{"formula": "PbLaSbO6", "sg": "#149", "case": "(11-20) in-plane biaxial strain of +1%", "xc": "PBEsol+D3", "computed E_gap [eV]": 2.22}
{"formula": "Zr3HfSc", "sg": "#8", "case": "(001) in-plane biaxial strain of +2.4%", "xc": "DFT-r2SCAN", "density of states within about 0.2 eV of the Fermi energy [states/eV per atom]": 1.460, "strain-induced change in total energy [meV atom⁻¹]": 10.15, "average in-plane stress (σ_xx + σ_yy)/2 (tensile > 0) [GPa]": 2.774}
{"formula": "Ga2AsSb", "sg": "#8", "case": "+3% uniaxial deformation along [100]", "xc": "DFT-PBEsol", "lowest optical-branch frequency at the BZ center (negative for an imaginary mode) [cm⁻¹]": 47.53}
{"formula": "SnInSb", "sg": "#156", "case": "-0.75% uniaxial deformation along [0001]", "xc": "DFT (LDA)", "remark": "doubtful", "avg. Fermi velocity v_F [10⁵ m/s]": 8.675}
{"formula": "In2MgBa", "sg": "#225", "xc": "DFT-r2SCAN", "formation energy [eV/atom]": -0.33}
{"formula": "AlV2C MAX phase", "sg": "#194", "case": "uniaxially strained by +4.5% along [1-100], zero transverse strain", "xc": "DFT-HSE06", "lowest optical-branch frequency at the BZ center (negative for an imaginary mode) [cm⁻¹]": 108.4}
{"formula": "Ca2AsH", "sg": "#164", "xc": "DFT-HSE06", "average volume per atom [Å^3/atom]": 25.7}
{"formula": "Ru2Cu", "sg": "I4/mmm", "case": "on the lattice of Ru2Pt", "xc": "HISS", "density of states within about 0.2 eV of the Fermi energy [states/eV per atom]": 0.577, "avg. Fermi velocity v_F [10⁵ m/s]": 6.300}
{"formula": "AlIn3N3As", "sg": "#8", "xc": "PBEsol+D3(BJ)", "remark": "doubtful: it includes the strain energy of another functional's geometry", "formation energy [eV/atom]": -0.24}
{"formula": "PtCuIr2", "sg": "#225", "xc": "DFT (LDA)", "remark": "without LO-TO splitting", "maximum zone-center phonon frequency (no LO-TO splitting) [cm⁻¹]": 200}
{"formula": "CoFe2Ir6Zr3", "sg": "#12", "xc": "PBEsol+DMFT", "largest persistent d-electron local moment in the paramagnet [Bohr magnetons]": 1.825, "max. instantaneous d moment [Bohr magnetons]": 2.344, "mass enhancement m*/m": 2.853}
{"formula": "PtSi", "sg": "#12", "xc": "DFT-PBEsol", "incompressibility [GPa]": 181}
{"formula": "SnSrBa", "sg": "#216", "xc": "DFT (LDA)", "ν_H": 0.305, "polycrystalline longitudinal sound velocity [km/s]": 3.089, "transverse sound velocity v_t of the polycrystalline aggregate [km/s]": 1.637, "elastic-constant Debye temperature T_D [K]": 155.5}
{"formula": "LaTaO4", "sg": "C2/m", "xc": "DFT-r2SCAN", "lowest optical-branch frequency at the BZ center (negative for an imaginary mode) [cm⁻¹]": -32.75}
{"formula": "Cd2Mg3ZnTe6", "sg": "P1", "xc": "PET-OMat-S (machine-learned potential)", "incompressibility [GPa]": 35}
{"formula": "AuMoTi", "sg": "#129", "xc": "DFT-r2SCAN", "electron-phonon resistivity at 300 K [uOhm cm]": 15.3}
{"formula": "K2ZnMgF6", "sg": "#225", "xc": "DFT-r2SCAN", "theoretical density [g/cm3]": 3.621, "mean NN distance [angstrom]": 2.159, "a-axis length [angstrom]": 8.027, "average nearest-neighbor distance at the 12-coordinate K site [angstrom]": 2.838}
{"formula": "AlGa4P5", "sg": "#82", "xc": "DFT-r2SCAN", "remark": "without LO-TO splitting", "maximum zone-center phonon frequency (no LO-TO splitting) [cm⁻¹]": 436}
{"formula": "ZnCdS2", "sg": "#115", "case": "P = 1 GPa", "xc": "DFT-r2SCAN", "computed direct gap E_g,dir [eV]": 1.968}
{"formula": "KLiMgTe2", "sg": "I-4m2", "xc": "PET-OMAD-S (machine-learned potential)", "average volume per atom [Å^3/atom]": 29.9}
{"formula": "Ir3Ru", "sg": "#139", "xc": "r2SCAN+SOC", "formation energy [eV/atom]": -0.04}
{"formula": "AlBNP", "sg": "#25", "xc": "DFT-r2SCAN", "average volume per atom [Å^3/atom]": 11.2}
{"formula": "Bi2TmSe4Br", "sg": "#123", "xc": "DFT-PBEsol", "formation energy [eV/atom]": -0.70}
{"formula": "Ga2IrSc", "sg": "#63", "xc": "DFT-PBEsol", "elastic-constant Debye temperature T_D [K]": 256.8}
{"formula": "Au2PtHf", "sg": "#123", "xc": "SevenNet-0 (machine-learned potential)", "lowest optical-branch frequency at the BZ center (negative for an imaginary mode) [cm⁻¹]": 41.31}
{"formula": "CsRb3N6I2", "sg": "P4", "xc": "rMS-RPBEl", "remark": "doubtful", "electron effective mass [mₑ]": 0.78}
{"formula": "HgPbSe2", "sg": "P-4m2", "case": "+1% biaxial strain in the (110) plane", "xc": "DFT-HSE06", "a-axis length [angstrom]": 4.555, "lattice parameter c [angstrom]": 6.689, "theoretical density [g/cm3]": 6.771, "mean NN distance [angstrom]": 2.768, "shortest bond length from Se to its first coordination sphere [angstrom]": 2.704, "distance from selenium to the furthest atom in its first coordination sphere [angstrom]": 2.957}
{"formula": "W3Ti2N5", "sg": "#187", "xc": "DFT-r2SCAN", "a-axis length [angstrom]": 2.865, "lattice parameter c [angstrom]": 14.01, "theoretical density [g/cm3]": 11.96, "mean NN distance [angstrom]": 2.149}
{"formula": "RbInSnBr6", "sg": "P312", "xc": "vdW-DF2", "electron effective mass [mₑ]": 0.92}
{"formula": "rock-salt TaC", "xc": "rev-vdW-DF2", "average volume per atom [Å^3/atom]": 11.0, "lab value": "volume = 11.04 Å³/atom (diffraction)"}
{"formula": "Sn5GeSi2C2", "sg": "#8", "xc": "PET-MAD-S 1.6 (machine-learned potential)", "average volume per atom [Å^3/atom]": 22.3}
{"formula": "Gd3GaO", "sg": "Pm-3m", "case": "-3.6% uniaxial strain along [001]", "xc": "DFT-HSE06", "remark": "not the ground state", "total magnetic moment per atom [Bohr magnetons per atom]": 4.52}